First-principles data

[PBEsol] cubic Sc3PbC (space group Pm-3m): heat of formation = -0.75 eV per atom
[LDA] trigonal YAlB2N4 (space group P3m1): calculated E_gap = 0.98 eV
[PBEsol] hexagonal PbBi5 (space group P-62m), at 6 GPa: V/N = 27.6 Å³ per atom
[PBEsol+D3(BJ)] Ga4TeSeS2, sheet, +4% biaxial strain in its plane (remark: doubtful): electron affinity = 4.57 eV
[HSE06@PBE] InF3 (space group R-3c): calculated direct band gap = 6.395 eV [expt.: band gap 8.2 eV]
[PBEsol] tetragonal Zn2Bi (space group I4_1/amd) (remark: without LO-TO splitting): top zone-centre optical mode = 173 cm-1
[PBEsol] trigonal Hg4SSe2Te (space group P3m1): incompressibility = 49 GPa
[optB88-vdW] hexagonal SnMoS4 (space group P-6m2), at 0.5 GPa (remark: doubtful: the gap is so narrow that the bands may be crossed or inverted): calculated direct band gap = 1.095 eV
[LAK] trigonal NbW2CN2 (space group P3m1) (remark: doubtful: it includes the strain energy of another functional's geometry): heat of formation = -0.09 eV per atom
[PET-OMAD-S (machine-learned potential)] TaGe (space group P63/mmc), at 4 GPa, started as wurtzite: ΔH relative to the zinc blende (B3) phase = -780.1 meV per atom
[PBEsol] tetragonal BaCaZr2O6 (space group P4/mmm), started as P4/mmm (form 1): V/N = 14.3 Å³ per atom
[LDA] hexagonal Hf3Co3Ge2Si (space group P-62m): DOS at EF = 0.808 states/eV per atom
[r2SCAN] orthorhombic InSn (space group Cmme): density of states within about 0.2 eV of the Fermi energy = 0.440 states/eV per atom, Fermi velocity averaged over the Fermi surface = 11.01 10⁵ m/s
[PBEsol] monoclinic In2GaAl3N6 (space group Cm): lattice parameter a = 12.05 Å, unit cell dimension b = 3.244 Å, length of lattice vector c = 7.699 Å, ρ_calc = 5.302 g/cm3, average nearest-neighbor distance = 1.936 Å, cell angle beta (conventional cell) = 104.9 °
[PBEsol] cubic GaP: ρ_calc = 4.161 g/cm3, average nearest-neighbor distance = 2.354 Å, lattice parameter a = 5.437 Å, average of the 4 shortest interatomic distances from the P site = 2.354 Å [expt.: density 4.14 g/cm³ (zincblende, 300 K), a = 5.45 Å (zincblende, table headed low temperature)]
[LDA] tetragonal SnGeSi14 (space group P-4m2): V/N = 20.4 Å³ per atom
[PBE] InGaAsBi (space group Pmm2), -2.4% biaxial strain in the (100) plane: lattice parameter a = 4.496 Å, unit cell dimension b = 4.366 Å, length of lattice vector c = 6.230 Å, ρ_calc = 6.360 g/cm3, average nearest-neighbor distance = 2.639 Å, minimum first-shell distance around As = 2.583 Å
[PBE] LiMgAs (space group F-43m), +1.5% uniaxial strain along [001]: static dielectric constant ε0 = 13.1
[PBE] HfO2 (space group C2/m) (remark: doubtful: it includes the strain energy of another functional's geometry): E − E_anatase = 50.29 meV per atom
[HSE06] hexagonal Cr2SbTe (space group P-6m2): net magnetic moment μ = 1.74 μ_B/atom
[PBE] SnSi9 (space group I-4m2): frequency of the lowest Γ-point optical mode (negative values denote imaginary frequencies) = 71.02 cm-1
[PET-OMAD-S (machine-learned potential)] hcp Pd (space group P6_3/mmc), -1% biaxial strain in the (10-10) plane: frequency of the lowest Γ-point optical mode (negative values denote imaginary frequencies) = 73.26 cm-1
[HSEsol] rhombohedral SrAl2SnO6 (space group R32): calculated E_gap = 1.90 eV
[HSE06@PBE] spinel Lu2CdS4, -0.8% biaxial strain in the (001) plane: calculated E_gap = 2.15 eV [expt.: unstrained Lu2CdS4 (Fd-3m): band gap 2.5 eV (powder, 300 K, optical)]